[PBEsol] Ca5CdO6 (space group Cm): mean distance d_avg of the 5 nearest atoms from the Ca site = 2.308 Å
[GW (G₀W₀@PBEsol)] Mg4ZrN4 (space group P-43m), +1.5% biaxial strain parallel to (001): calculated electronic band gap = 3.2 eV
[PET-OMAD-S (machine-learned potential)] Ba3SrZr2Nb2O12 (space group I4mm), +1% [001] uniaxial strain: strain-induced change in total energy = 1.208 meV/atom, uniaxial stress σ (positive in tension) = 2.750 GPa
[PBEsol] SnSiO4 (space group P-3m1): G_VRH = 24.80 GPa, Young's modulus E in the Hill approximation = 68.84 GPa, second-order elastic constant C11 = 131.0 GPa, second-order elastic constant C12 = 73.12 GPa, second-order elastic constant C13 = 79.69 GPa
[WC] tetragonal PbTiO3 (space group P4mm), +0.75% biaxial strain in the (100) plane (remark: without LO-TO splitting): ω_max(Γ) = 603 cm-1 [measured: unstrained PbTiO3 (tetragonal perovskite, P4mm): highest zone-centre phonon 626.8 cm⁻¹ (ceramic, 300 K, unpolarised Raman)]
[MACE-MPA-0 (machine-learned potential)] Ta3C2 (space group P63/mmc) (remark: doubtful: the cell is unstable against strain in DFT): second-order elastic constant C11 = 408.5 GPa, second-order elastic constant C12 = 109.0 GPa, second-order elastic constant C13 = 155.6 GPa, second-order elastic constant C33 = 451.9 GPa, second-order elastic constant C44 = -750.1 GPa
[PBEsol] ZrSnSSe3 (space group P3m1): calculated minimum direct band gap = 1.025 eV
[MACE-MPA-0 (machine-learned potential)] Pb3ZrTi2O9 (space group P4/mmm): formation energy from the elements = -2.5 eV per atom
[LDA] LiLaSb2O7 (space group I-4m2): cell volume per atom = 13 Å3/atom
[PBE] Sr2HfFeO6 (space group Fm-3m), spins alternating (111) planes: net magnetic moment μ = 0.0 μB per atom
[r2SCAN+D3(BJ)] matlockite-type calcium hydride bromide, +1% biaxial strain parallel to (001): strain-induced change in total energy = 0.823 meV/atom, ⟨σ∥⟩ (tension positive) = 0.669 GPa
[SevenNet-l3i5 (machine-learned potential)] ScFe5 (space group P6/mmm), at 6 GPa: cell volume per atom = 13 Å3/atom
[PBEsol] Pb4FeRuTa2O12 (space group I4/mmm), -1% [100] uniaxial strain: density of states within about 0.4 eV of the Fermi energy = 0.182 states/eV per atom, spin polarisation near the Fermi level = -63.76 %, largest on-site spin moment = 3.494 μB, strain-induced change in total energy = 0.760 meV/atom, uniaxial stress σ (positive in tension) = -1.978 GPa
[PW91] Sc2PCl3 (space group P4/mmm): bulk modulus B0 = 61 GPa
[PBE] γ-tin nitride, at 6 GPa (remark: doubtful): hole effective mass (harmonic mean over directions) = 0.825 m₀
[LDA] Si3H (space group P-3m1), -2% biaxial strain parallel to (0001): strain-induced change in total energy = 8.904 meV/atom, ⟨σ∥⟩ (tension positive) = -4.235 GPa
[PBE] Ba3ZrTi2O9 (space group Pmm2): calculated minimum direct band gap = 2.593 eV
[LDA] KAlMo2O8 (potassium aluminum molybdate) (space group P-3m1), -1.2% biaxial strain parallel to (0001): calculated electronic band gap = 3.8 eV
[MACE-MPA-0 (machine-learned potential)] Hf4Cr2BN (space group P-3m1): G_VRH = 41.74 GPa, Young's modulus E in the Hill approximation = 109.6 GPa, second-order elastic constant C11 = 172.7 GPa, second-order elastic constant C12 = 84.15 GPa, second-order elastic constant C13 = 54.30 GPa, second-order elastic constant C33 = 154.8 GPa
[r2SCAN+D3(BJ)] P2O3 (phosphorus trioxide) (space group Fd-3m): cell volume per atom = 16 Å3/atom [measured: P2O3 (P21/m): volume 16.60 Å³/atom (diffraction)]
[PBE] ZnIn2O4 (zinc indate) (space group Fd-3m), cell parameters taken from ZnGa2O4: average electron effective mass = 0.24 m₀
[PBE] CsCu2I3 (space group Cmcm), +2.25% (010) biaxial strain, out-of-plane dimension fixed: hole effective mass (harmonic mean over directions) = 1.605 m₀
[HSE06@PBE] Ba2LaTaO6 (space group R-3), +3% biaxial strain parallel to (0001): calculated electronic band gap = 5.0 eV
[LDA] WSTe (space group R3m), at 2 GPa: cell volume per atom = 20 Å3/atom
[PBE] CsCl-type AlRu: formation energy from the elements = -0.6 eV per atom [measured: formation enthalpy -120 kJ/mol]
[LDA] rock-salt SnP (space group Fm-3m): bulk modulus B0 = 86 GPa
[PBE] alpha′-Ag3In (space group Pm-3m), +1.6% biaxial strain parallel to (111) (remark: doubtful): strain-induced change in total energy = 1.474 meV/atom
[LDA] SnGe2S3 (space group P3m1) (remark: without LO-TO splitting): ω_max(Γ) = 262 cm-1
[CHGNet 0.3.0+D3(BJ) (machine-learned potential)] In2TeSe, 2D form (remark: without LO-TO splitting): ω_max(Γ) = 168 cm-1
[PBE+D3] orthorhombic magnesium silicon nitride (space group Pna21): calculated minimum direct band gap = 4.424 eV [measured: MgSiN2 (Pna21): smallest direct gap 6.35 eV (film, optical transmittance)]
[PBE] GeSi3 (space group P21/m), at 4.5 GPa (remark: without LO-TO splitting): ω_max(Γ) = 514 cm-1 [measured: Si0.75Ge0.25 (diamond-type random alloy, Fd-3m): highest zone-centre phonon 502 cm⁻¹ (film, 300 K, Raman scattering)]
[PET-OMAD-S (machine-learned potential)] GaAl3O6 (space group R3), +2% strain along the [11-20] axis, no transverse cell relaxation: strain-induced change in total energy = 4.665 meV/atom, uniaxial stress σ (positive in tension) = 8.318 GPa